Computed values

We ran r²SCAN on zinc blende gallium monoarsenide [No. 216] (remark: without LO-TO splitting) and found that its highest zone-center phonon is 265 cm⁻¹. In experiments on GaAs (F-43m), the highest zone-centre phonon is 269.1 cm⁻¹ (polycrystal, 295 K, micro-Raman). When hexagonal FeGa₂Si [No. 194] is calculated with LDA (remark: doubtful: it includes the strain energy of another functional's geometry), the formation energy is -0.2 eV per atom. We ran HSE on Ru2Co2Ni [P2/m] (-3% biaxial strain in the (001) plane) and found that its density of states within about 0.2 eV of the Fermi level is 0.435 states/eV per atom, its spin polarisation near the Fermi level is -0.87 % and its largest spin moment on one atom is 2.219 μB. We ran SevenNet-0 (machine-learned potential) on rhombohedral Mg₄AuAg₂ [No. 166] and found that its lowest optical phonon at the zone centre (negative if imaginary) is 54.73 cm⁻¹. We ran SevenNet-0+D3(BJ) (machine-learned potential) on trigonal KAgZrF₆ [No. 149] and found that its formation energy is -2.9 eV per atom. We ran r²SCAN on Ca3SnSe4 [Cmmm] and found that its formation energy is -1.8 eV per atom. When cubic RhAsSe [No. 198] ((111) plane strained biaxially by -1.5%) is calculated with r²SCAN, the lattice constant a is 5.932 Å, the density is 8.173 g/cm³, the mean distance to the nearest neighbour is 2.426 Å, the shortest distance from Se to its first shell of neighbours is 2.417 Å, the longest distance from Se to its first shell of neighbours is 2.516 Å and the strain normal to the (111) plane is 1.136 %. Measurements on unstrained RhAsSe (pyrite-type derivative) find a density of 8.16 g/cm³ (298 K, X-ray density). We ran r²SCAN on tetragonal Pb₅C₄Ge [No. 82] and found that its formation energy is 1.2 eV per atom. When cubic LiScC [No. 216] (uniaxially strained by -1% along [111]) is calculated with SCAN, the energy relative to the unstrained cell is 0.567 meV/atom and the uniaxial stress, positive in tension is -1.349 GPa. When Zr3TiFe2Al6 [R3m] is calculated with GGA-PBEsol, the density of states within about 0.4 eV of the Fermi level is 0.982 states/eV per atom, the spin polarisation near the Fermi level is -7.88 %, the highest zone-centre vibration of the computed cell is 488.4 cm⁻¹, the largest spin moment on one atom is 1.682 μB and the energy of mixing from Zr2FeAl3 and Ti2FeAl3 in the R-3m structure is 5.593 meV/atom. We ran r²SCAN on Ti4WCu3 [P4/mmm] (on the lattice of Ti4WZn3) and found that its magnetic moment is 0.3 μB per atom. When orthorhombic RuCuAl₂ [No. 67] is calculated with LDA, the density of states within about 0.2 eV of the Fermi level is 0.464 states/eV per atom. When orthorhombic NbPS [No. 71] is calculated with optB88-vdW, the lowest optical phonon at the zone centre (negative if imaginary) is 102.0 cm⁻¹. When MoNi3Al2 [P4/mmm] is calculated with HSE12, the volume is 12 Å³ per atom. We ran r²SCAN+rVV10 on hexagonal BaAu [No. 194] and found that its formation energy is -0.6 eV per atom. When hexagonal NaCaLuH₆ [No. 174] (at 2.5 GPa) is calculated with HSE, the calculated smallest direct gap is 4.798 eV. When trigonal Hf₂VSe₄Te₂ [No. 156] is calculated with GGA-PBEsol, the density of states within about 0.2 eV of the Fermi level is 0.398 states/eV per atom, the spin polarisation near the Fermi level is 58.75 % and the largest spin moment on one atom is 1.772 μB. When tetragonal Cs₂KOBr [No. 123] is calculated with r²SCAN, the hole mass (harmonic mean over directions) is 0.958 m_e. When cubic CuPdP [No. 216] is calculated with PBEsol+DMFT, the largest lasting moment of a d shell in the paramagnet is 0.029 μB, the largest instantaneous moment of a d shell is 0.780 μB and the mass enhancement of the quasiparticles is 1.022. When orthorhombic BiCuO₄ [No. 65] ((001) plane strained biaxially by +1%) is calculated with HSE, the volume is 12 Å³ per atom. We ran HSE on cubic tricopper nitride and found that its calculated band gap is 1.0 eV. Experiment gives it a band gap of 1.75 eV. When monoclinic ordered Zn₀.₅Cd₀.₂₅Hg₀.₂₅S₀.₇₅Se₀.₂₅ [No. 6] ((001) plane strained biaxially by +1.2%) is calculated with HSE, the lattice constant a is 6.727 Å, the lattice constant b is 4.060 Å, the lattice constant c is 6.963 Å, the density is 5.404 g/cm³, the mean distance to the nearest neighbour is 2.433 Å and the shortest distance from Cd to its first shell of neighbours is 2.559 Å. We ran PET-MAD-S 1.6+D3(BJ) (machine-learned potential) on LiYBr4 [C2/m] and found that its shear modulus (Hill average) is 8.49 GPa, its Young's modulus (Hill average) is 21.22 GPa and its Poisson's ratio (Hill average) is 0.249. We ran EAM (force field) on monoclinic Ti₂Pt₃ [No. 12] and found that its bulk modulus is 192 GPa.